Ti₂AlCu [P4mm]; GGA-PBEsol; elastic constant C33 181.8 GPa; elastic constant C44 102.8 GPa; intraband plasma frequency ωp (isotropic average) 3.521 eV; ωp (basal plane) 3.753 eV; free-carrier plasma energy in the c direction 3.003 eV; direction-averaged ρλ 11.90 10⁻¹⁶ Ω m²
ordered Zn₀.₇₅Cd₀.₂₅S [P4̄3m]; GGA-PBE; excess enthalpy over a mechanical mixture of F4̄3m ZnS and F4̄3m CdS 14.74 meV atom⁻¹
rock-salt LaTe [Fm-3m], -3% biaxial strain in the (111) plane; GGA-PBEsol; min. optical phonon freq. at Γ (imag. as negative) 156.7 cm-1; basal-plane ρe-ph at 300 K 20.39 μΩ cm; ρph(300 K) along c 20.44 μΩ cm; total EPC strength λ 0.338; mean free path le of conduction electrons at 300 K 7.214 nm; vs measured: unstrained LaTe (NaCl type, Fm-3m): resistivity = 50 μΩ cm
BaHgO2 [R-3m], -1% biaxial strain in the (0001) plane; GW (G0W0@PBE); calculated VBM–CBM gap 4.14 eV
Ir₃Pt [Pm3̄m]; LDA; calculated VBM–CBM gap 0.00 eV
ordered Hg₀.₅Mg₀.₅S [P3m1]; GGA-PBEsol; min. optical phonon freq. at Γ (imag. as negative) 44.31 cm-1
Pd [Fm3̄m]; r²SCAN (remark: doubtful); ρ(300 K) 9.7 μΩ cm; vs measured: resistivity = 11 μΩ cm (bulk value)
2H-ScCuO₂; PET-OMAD-S (machine-learned potential); volume 12.5 Å3/atom; vs measured: volume = 12.79 Å³/atom (250 K, diffraction)
ZnBr₂ [R3̄m]; LDA; volume 23.5 Å3/atom; vs measured: ZnBr2 (I41/acd): volume = 29.42 Å³/atom (diffraction)
zinc blende ZnS, under 6 GPa; PBEsol+D3; electron effective mass 0.18 m₀; vs measured: ZnS (cubic, F-43m) at ambient pressure: electron mass = 0.34 m_e
NbRu₂Al [P4/mmm]; SevenNet-0 (machine-learned potential); volume 14.8 Å3/atom; vs measured: NbRu2Al (Fm-3m): volume = 14.43 Å³/atom (diffraction)
SiC [P6̄m2]; GGA-PBE; volume 9.1 Å3/atom; vs measured: SiC (R3m): volume = 10.33 Å³/atom (diffraction)
rock salt LiF; GGA-PBEsol; modulus of rigidity (Hill average) 53.79 GPa; Hill Young's modulus EH 130.1 GPa; elastic constant C11 132.9 GPa; elastic constant C12 45.44 GPa; elastic constant C44 61.76 GPa; vs measured: shear modulus = 49 GPa, Young's modulus = 116 GPa (cubic, 293 K, polycrystal average from single-crystal data), C11 = 106.8 GPa (300 K), C12 = 42 GPa (300 K), C44 = 62.8 GPa (NaCl type, single crystal)
B1 SrS, under 2 GPa; HSE06@PBE; calculated minimum direct band gap 3.919 eV; vs measured: SrS (NaCl structure, Fm-3m) at ambient pressure: smallest direct gap = 4.83 eV (2 K, at X)
ordered Sc₀.₅Al₀.₅N [R3̄m], (0001) plane strained biaxially by +1.6%, remaining dimensions unchanged; GLLB-SC; electron effective mass 0.43 m₀
CuAu-ordered Ga₀.₅Al₀.₅N, (001) biaxial strain, ε = -0.5%; HSE06@PBE; calculated minimum direct band gap 4.195 eV